HSE06 run on La3YO (Pm-3m), at 1 GPa finished: lowest zone-center optical phonon frequency (negative if imaginary) = 94.66 cm⁻¹
PET-OMat-S (machine-learned potential) run on MgCd2Zn2S5 (Imm2), -1% biaxial strain in the (001) plane finished: atomic volume = 22.9 Å³/atom
vdW-DF-C09 run on Ru2Cu (I4/mmm) finished: DOS within ~0.2 eV of EF = 0.737 states/eV per atom, ⟨vF⟩ = 5.029 10⁵ m/s
HSE06 run on GaIn3N4 (R-3m) finished: calculated band gap Eg = 1.31 eV
r²SCAN run on V4W (R-3m) finished: room-temperature resistivity = 22.0 μΩ·cm
rVV10 run on AuPSeS (P1) finished: atomic volume = 24.2 Å³/atom
PBEsol run on LaYCo (Immm), pressure: 2 GPa finished: atomic volume = 23.7 Å³/atom
PBEsol run on MgHfN2 (R-3m) finished: formation energy from the elements = -1.63 eV per atom
r2SCAN+SOC run on Mn2IrGe (P4/mmm) finished: magnetic moment per atom = 1.83 Bohr magnetons per atom
LDA run on WPdPt (Cmcm), +1.2% biaxial strain in the (100) plane finished: DOS within ~0.2 eV of EF = 0.640 states/eV per atom
r²SCAN run on Pb2Hg2Zn3Te7 (R3m) finished: average electron effective mass = 0.66 m_e
PBEsol run on LuIn2Al (P4/mmm) finished: DOS within ~0.2 eV of EF = 0.435 states/eV per atom, VRH shear modulus G = 37.67 GPa, E_VRH = 95.62 GPa, single-crystal elastic constant C11 = 117.1 GPa, single-crystal elastic constant C12 = 42.05 GPa, single-crystal elastic constant C13 = 46.76 GPa
PET-OMat-S+D3(BJ) (machine-learned potential) run on CsRb2TlCl4 (I4/mmm) finished: VRH shear modulus G = 7.37 GPa, E_VRH = 19.25 GPa, single-crystal elastic constant C11 = 38.84 GPa, single-crystal elastic constant C12 = 4.95 GPa, single-crystal elastic constant C13 = 5.37 GPa, single-crystal elastic constant C33 = 40.21 GPa
r²SCAN run on Zr2PtSi2 (P4/mbm) finished: DOS within ~0.2 eV of EF = 0.434 states/eV per atom
HSE06 run on Be8SeO7 (P3m1) finished: harmonic average of the effective mass of holes over crystal directions = 0.750 m_e
vdW-DF run on Mg2Sb2Se3SI2 (Cm) finished: formation energy from the elements = -0.90 eV per atom
PET-OMat-S (machine-learned potential) run on AgCuCdSiSe4 (I-4) finished: bulk modulus B = 54 GPa
r²SCAN run on 2H-gallium phosphide, biaxial ε∥ = +0.5%, (11-20) plane (remark: without LO-TO splitting) finished: highest-frequency Γ mode without LO–TO splitting = 370 cm⁻¹ [observed: unstrained GaP (zinc blende, F-43m): highest zone-centre phonon 367 cm⁻¹ (Raman spectroscopy)]
HSE12s run on SrAgCuSi2 (F222) finished: calculated band gap Eg = 0.00 eV
PBEsol run on Ta2Mo3 (R-3m) finished: atomic volume = 16.1 Å³/atom
MS-PBEl run on NbPd (P4/nmm) finished: calculated band gap Eg = 0.00 eV
WC run on 4H-Ag (P63/mmc), +2.4% uniaxial strain along [11-20], other dimensions held finished: DOS within ~0.2 eV of EF = 0.284 states/eV per atom, ⟨vF⟩ = 13.34 10⁵ m/s
PBEsol run on InAl4P4Sb (R3m), uniaxially strained by -3% along [11-20] finished: atomic volume = 22.6 Å³/atom
PET-OMAD-S (machine-learned potential) run on LiSnAs (R-3m) (remark: without LO-TO splitting) finished: highest-frequency Γ mode without LO–TO splitting = 330 cm⁻¹
LDA run on BaSrZnAg (F-43m) finished: atomic volume = 28.5 Å³/atom
B1WC run on Cd2Hg3Zn3Se8 (P3m1) finished: calculated lowest direct bandgap = 0.652 eV
HISS run on CuF3 (copper(III) fluoride) (P6322) finished: atomic volume = 10.8 Å³/atom
PBEsol run on ZrTiW4Mo6 (C2/m) finished: lowest zone-center optical phonon frequency (negative if imaginary) = 117.7 cm⁻¹
PBEsol run on SnPbAuI7 (P1) finished: transverse elastic wave velocity in the polycrystal = 1.142 km s⁻¹, Debye temperature derived from elastic moduli = 113.1 K
PBEsol run on cubic barium fluoride, relaxed from C2/m finished: bulk modulus B = 62 GPa [observed: bulk modulus 56.82 GPa (298 K, isothermal)]
PBEsol run on V2Mn3Al (Cmmm), uniaxially strained by -0.8% along [100] (remark: doubtful) finished: magnetic moment per atom = 0.31 Bohr magnetons per atom
LDA run on Ag2GeS2Te (Cmc21), +4.5% shear, axes [010] and [001] finished: calculated band gap Eg = 0.31 eV